Within MACE-MPA-0 (machine-learned potential), AlLa4SbSeS (space group P-1) is found to have a formation energy of -1.3 eV/atom. Ru2RhPt (space group P4mm) was studied in WC (remark: doubtful: it includes the strain energy of another functional's geometry), where its formation energy equals 0.0 eV/atom. Ag3ScY2S6 (space group P31m) was studied in GGA-PBEsol, where its formation energy equals -1.3 eV/atom. Within r²SCAN, Sn4Cu4Pd7Ni (space group P-43m) is found to have a formation energy of -0.3 eV/atom. Within r²SCAN+SOC, Mo4V (space group C2/m) (remark: doubtful: it includes the strain energy of another functional's geometry) is found to have a formation energy of -0.1 eV/atom. Within GGA-PBEsol, HgLiCsF6 (space group P312) is found to have a formation energy of -1.8 eV/atom. ordered Al0.75Ga0.25GeSe (space group Pm) was studied in rVV10, where its formation energy equals -0.5 eV/atom. Within HSE, rhombohedral perovskite lanthanum manganite (remark: doubtful: it includes the strain energy of another functional's geometry) is found to have a formation energy of -2.8 eV/atom. Experimentally, LaMnO3 (Pnma) has a formation enthalpy of -1425 kJ/mol (298.15 K, experimental standard enthalpy). MoGe2 (space group P6222) was studied in HSE (remark: doubtful: it includes the strain energy of another functional's geometry), where its formation energy equals -0.1 eV/atom. Within LDA, MgCo4Ga3 (space group R-3m) (remark: doubtful: it includes the strain energy of another functional's geometry) is found to have a formation energy of -0.2 eV/atom. Within PET-MAD-S 1.6 (machine-learned potential), Ga2Ag3Sr (space group C2/m) is found to have a formation energy of -0.3 eV/atom. Within GGA-PBEsol, AgPt3La2Si4 (space group P-4m2) is found to have a formation energy of -1.0 eV/atom. In3CuRh2La3 (space group P-62m) was studied in PET-OMAD-S (machine-learned potential), where its formation energy equals -0.7 eV/atom. Within HSE, Pd4ZrHf2As4 (space group I-42m) is found to have a formation energy of -0.9 eV/atom. LaHfGe3 (space group P63/mmc) was studied in SOGGA (remark: doubtful: it includes the strain energy of another functional's geometry), where its formation energy equals -0.8 eV/atom. NbTe2Se (space group Pm) was studied in r²SCAN+D3(BJ), where its formation energy equals -0.5 eV/atom. Mo2Zn3O9 (space group P21/m) was studied in vdW-DF2 (remark: doubtful: it includes the strain energy of another functional's geometry), where its formation energy equals -2.1 eV/atom. Within HSE, AlPdMg3 (space group Pmmn) (remark: doubtful: it includes the strain energy of another functional's geometry) is found to have a formation energy of -0.4 eV/atom. PdSi3P2 (space group P1) was studied in HSE, where its formation energy equals -0.3 eV/atom. Ru3TiSc2Si3 (space group Amm2) was studied in vdW-DF3-opt2 (remark: doubtful: it includes the strain energy of another functional's geometry), where its formation energy equals -0.9 eV/atom. Cu4NiCo3 (space group P3m1) was studied in r²SCAN, where its formation energy equals 0.1 eV/atom. Within MACE-MPA-0 (machine-learned potential), AlNiCo (space group I41md) is found to have a formation energy of -0.3 eV/atom. Hf3Ti5Zn2 (space group Amm2) was studied in BEEF-vdW (remark: doubtful: it includes the strain energy of another functional's geometry), where its formation energy equals 0.0 eV/atom. Ag2B2SSe3 (space group C2) was studied in PET-MAD-S 1.6 (machine-learned potential), where its formation energy equals -0.2 eV/atom.